DFT results

We ran hybrid DFT (HSE06) on CaMg(PO$_4$)F in C2/c, monoclinic and found that its theoretical smallest direct gap is 7.69 eV.

We ran hybrid DFT (HSE06) on ZrOTe in P4/nmm and found that its theoretical smallest direct gap is 1.51 eV.

In the lab, MgAl2O4 (Fd-3m) shows a density of 3.6 g/cm³ (spinel, 296 K). We ran r²SCAN0 on magnesium aluminium oxide spinel in Fd$\bar{3}$m, cubic and found that its theoretical smallest direct gap is 8.64 eV, its mass density is 3.65 g/cm3 and its decomposition energy (negative if stable) is -40 meV/atom.

Measurements on Ga4As3P (alloy, F-43m) find a band gap of 1.72 eV (film, photoluminescence). When Ga4As3P in P-43m is calculated with hybrid DFT (HSE06), the theoretical smallest direct gap is 1.76 eV.

When SbB3O6 in C2 is calculated with hybrid DFT (HSE06), the theoretical smallest direct gap is 5.85 eV and the bandgap calculated with spin–orbit coupling (SOC) is 5.29 eV.

When LaNb$_3$O$_9$ in P2$_1$/m, monoclinic is calculated with hybrid DFT (HSE06), the theoretical smallest direct gap is 5.07 eV, the mass density is 4.86 g/cm3 and the decomposition energy (negative if stable) is 78 meV/atom.

When CuIn$_5$Se$_4$S$_4$ in P$\bar{4}$2m, tetragonal is calculated with hybrid DFT (HSE06), the theoretical smallest direct gap is 1.42 eV, the mass density is 4.82 g/cm3 and the decomposition energy (negative if stable) is 18 meV/atom.

We ran hybrid DFT (HSE06) on BaPbCl$_2$F$_2$ in P4mm, tetragonal and found that its theoretical smallest direct gap is 5.35 eV.